In experiments on ThMg2 (phase not stated), the formation enthalpy is -7.5 kcal/mol (298 K). Within r2SCAN, hexagonal ThMg2 [P6_3/mmc, No. 194] is found to have a ΔEf of 0.00 eV/atom.
Within r2SCAN+rVV10, Bi4O7 [P21] is found to have a frequency of the lowest Γ-point optical mode of 43 cm-1, a max. Gamma-point phonon frequency (incl. LO/TO splitting) of 647 cm-1 and an average frequency of the IR-active modes of 88 cm-1.
Within HSE06, Cs2CdGe4 [Imm2] is found to have a calculated band-gap energy of 1.67 eV.
Within r2SCAN, cubic Sc3GaN [Pm-3m, No. 221] is found to have a r2SCAN plasma frequency of 3.11 eV, an electrical resistivity of a square nanowire 8 nm wide at 300 K (r2SCAN) of 49.6 uOhm cm, a ρph(77 K) from Ziman's formula with r2SCAN of 1.86 uOhm cm, a r2SCAN relative temperature coefficient of the electron-phonon resistivity, d(ln ρ)/dT, at 300 K of 0.42 % per K, an electron momentum relaxation time at 300 K (Drude model) of 23.0 fs and a ρ_max/ρ_min over crystal directions in r2SCAN of 1.
Within r2SCAN, NaSbF6 [P312] is found to have a maximum thickness-mode coupling k_t² for longitudinal bulk acoustic waves of 0.1 %, a maximum longitudinal piezoelectric strain coefficient of 6.6 pC/N, a piezoelectric coefficient e33 along the direction of its maximum of 0.03 C m⁻², a largest transverse piezoelectric stress coefficient e31,f of a film clamped in plane of 0.20 C m⁻², a largest g33 over all crystal orientations of 186.6 mV m/N and a maximum energy harvesting figure of merit e31,f²/ε of 1.2 GPa.
Measurements on ZnTe (F-43m) find a volume of 28.22 Å³/atom (diffraction). sphalerite ZnTe was studied in r2SCAN, where its volume equals 28.6 Å3/atom.
tetragonal Pd5GaI2 [I4/mmm, No. 139] was studied in isotropic Eliashberg theory in PBEsol, where its Tc (isotropic Migdal–Eliashberg) equals 0.0 K.
Within PBEsol, cubic La3ThAs4 [Pm-3m, No. 221] is found to have a ρ(300 K) of 25.9 uOhm cm.
cubic Sr3Cd3Sb4 [I-43d, No. 220] was studied in r2SCAN+rVV10, where its frequency of the lowest Γ-point optical mode equals 31 cm-1 and its max. Gamma-point phonon frequency (incl. LO/TO splitting) equals 161 cm-1.
Within PBEsol, for the best-conducting or the mean polarisation, ScTc3C [Pm-3m] (wavelength: 450, thickness: 10) is found to have a lowest plasmon energy for the most conductive or the average polarisation of 11.77 eV.
Within r2SCAN, hexagonal CaPd3In2 [P6mm, No. 183] is found to have a calculated band-gap energy of 0.00 eV.
Within r2SCAN, monoclinic KVTeO6 [C2, No. 5] (remark: without LO-TO splitting) is found to have a highest Γ-point phonon frequency of 972 cm-1.
Within r2SCAN, Sc2TlC [R-3m] is found to have a net magnetization of 0.00 Bohr magnetons per atom.
Within r2SCAN, hexagonal LiZnSb [P63mc] is found to have a largest principal effective mass of holes of 0.73 m_e, a valence-band DOS effective mass of 0.49 m_e, an energy separation between the highest and second-highest valence bands at the VBM k-point of 0.12 eV, a minimum splitting between the top two valence bands near the VBM of 0.03 eV and a p-type Fermi surface complexity factor Nv*K* of 2.9.
Within r2SCAN, A15 Mo3Ge [Pm-3n] is found to have a volume of 15.1 Å3/atom.
LuWRe [Imma] was studied in isotropic Eliashberg theory in PBEsol, where its Tc (isotropic Migdal–Eliashberg) equals 0.0 K.